Simulation summary

MgCd2ZnS4 (I-4, tetragonal), neutral Zn antisite on the Cd site (site 2 of 2), 32-atom host supercell, chemical potentials taken from the elemental phases | MACE-MPA-0 (machine-learned potential) | E_f: -0.17 eV
ZrTi4S10 (P-3m1, trigonal), neutral O interstitial defect, periodic cell with 45 atoms | r2SCAN+D3(BJ) | maximum host-atom displacement Δr_max: 0.885 Å
Y4Se3O2 (C2/m), P substituting for Se (6-fold site), 1 in 9 | HSE06 hybrid DFT | substitution energy: -0.32 eV
Hf2Zr2Zn2In5 (Pm) | rVV10 (remark: doubtful: it includes the strain energy of another functional's geometry) | excess enthalpy over a mechanical mixture of P2/m Zr4Zn2In5 and P2/m Hf4Zn2In5: 0.010 meV per atom
plutonium(III) bromide (PuBr3) (Cmcm, orthorhombic) | LDA+U | magnetic moment: 1.25 μ_B/atom
MgZrTiO5 (Cmc21, orthorhombic), substitutional Sb impurity at the Ti site, 1 of 6 replaced | BEEF-vdW | total spin magnetic moment of the cell: 0.999 μB | highest spin moment of any atom: 0.233 μB
Pb4SnSe4Te (Cm), (010) surface, 4.3 Å film | HSE06 hybrid DFT | calculated band gap: 1.84 eV; vs experiment: bulk Pb4SnSe4Te (alloy, Fm-3m): band gap 0.14 eV (300 K, handbook value)
(100)-oriented La5PSb4 surface (I4/mmm, tetragonal), 9.0 Å thick film | r2SCAN meta-GGA | electron affinity χ: 3.43 eV
(010)-oriented Nb2WRuO8 surface (Cmmm, orthorhombic), 10.3 Å thick film | vdW-DF3-opt2 | calculated band gap: 0.00 eV
(010)-oriented Sr2PdIn2 surface (C2/m, monoclinic), 8.8 Å thick film | HSEsol | work function φ: 3.18 eV
Nb7Rh (R-3m, rhombohedral), neutral Nb vacancy (site 3 of 3), Rh-rich case, periodic cell with 32 atoms | r2SCAN+SOC (remark: doubtful: it includes the strain energy of another functional's geometry) | E_f: 3.24 eV
V4Co5Sb5 (I-4, tetragonal), neutral Co vacancy (7-fold site), 28-atom host supercell, chemical potentials taken from the elemental phases | DFT (PBEsol) | E_f: 1.97 eV
La2Sn2O7 (Fd-3m), Ca substituting for La, 1 in 8 | r2SCAN meta-GGA | length of lattice vector a: 10.71 Å | ⟨d⟩ from the doped site to its 8 NNs: 2.558 Å | relative change in volume per atom: -0.618 %
MnCoGe (P63/mmc, hexagonal), substitutional vanadium impurity at the Ge site, 1 of 12 replaced | r2SCAN meta-GGA (remark: doubtful) | DOS within ~0.4 eV of EF: 0.608 states/eV per atom | DOS spin polarization near EF: -18.98 % | total spin magnetic moment of the cell: 45.05 μB | highest spin moment of any atom: 3.352 μB
ZrPdSi (P-62m) | MS1 (remark: doubtful: it includes the strain energy of another functional's geometry) | ΔEf: -0.98 eV atom⁻¹
(010)-oriented Hf2NbVN4 surface (Cm, monoclinic), 7.8 Å thick film | DFT (PBEsol) | work function φ: 3.67 eV
(11-20)-oriented Sr2PtAl surface (R3m, rhombohedral), 4.3 Å thick film | MS-B86bl (remark: doubtful) | DOS within ~0.2 eV of EF: 0.560 states/eV per atom
zirconium disulphide (ZrS2) (Fd-3m, cubic), (001) face, 7.7 Å thick film | DFT (PBEsol) | IP: 5.74 eV; vs experiment: ZrS2 (P-3m1): ionisation energy 6.9 eV (single crystal, (001) face, photoemission threshold)
VW2GeSi5 (Fmm2), (010) surface, 6.8 Å film | HSE06 hybrid DFT | calculated band gap: 0.00 eV
(111)-oriented Ti6In2N surface (Fm-3m, cubic), 14.3 Å thick film | DFT (PBEsol) | DOS within ~0.2 eV of EF: 1.413 states/eV per atom
K4ThO4 (C2/m), (010) surface, 7.5 Å film | DFT (PBEsol) | IP: 2.66 eV
CaF2-type uranium dinitride | WC | calculated band gap: 0.68 eV
CsLaTe2 (R3m, rhombohedral) | PBEsol+D3(BJ) (remark: doubtful: it includes the strain energy of another functional's geometry) | ΔEf: -1.47 eV atom⁻¹
Sr3CaIrO6 (R-3c, rhombohedral), substitutional S impurity at the O site, 1 of 24 replaced | GW (G0W0 from r2SCAN) | calculated largest eigenvalue gap in the neighborhood of the Fermi level: 2.181 eV